DFT (PBEsol) predicts that SnSi3O8 (space group C2, no. 5) has an E_form of -2.50 eV atom⁻¹. DFT-LDA predicts that zinc-blende gallium nitride has an E_form of -0.78 eV atom⁻¹. When GaN (P63mc) is measured, the formation enthalpy is -100 kJ/mol. PET-OMat-S+D3(BJ) (machine-learned potential) predicts that wurtzite aluminum phosphide (space group P63mc, no. 186) (under uniaxial strain of +3% in the [1-100] direction, other dimensions fixed) has an E_strain of 8.550 meV atom⁻¹ and a uniaxial stress σ (positive in tension) of 4.494 GPa. DFT (PBE) gives VTaSe4 (space group P-6m2, no. 187) (spins antiparallel between neighbouring (10-10) planes) (remark: doubtful) a density of states N(E) averaged over approximately E_F ± 0.4 eV of 0.690 states/eV per atom. GW (G0W0@PBEsol) gives InAlN2 (space group P3m1, no. 156) ((0001) biaxial strain, ε = -0.5%) a calculated band-gap energy of 1.92 eV. When Al0.5In0.5N (alloy, wurtzite, P63mc) is measured, the optical gap is 2.56 eV (film, sputtered on sapphire, degenerate n-type 10^20-10^21 cm-3, Burstein-Moss shifted). PBE+D3(BJ) predicts that B1 barium selenide has an electron band mass of 0.40 m_e. revPBE gives LaLuAl2O6 (space group R32, no. 155) (remark: doubtful) a directionally averaged hole effective mass (harmonic mean) of 0.955 m_e. LDA (VWN) predicts that CoPtCu2 (space group Cmmm, no. 65) has a magnetic moment per atom of 0.50 Bohr magnetons per atom.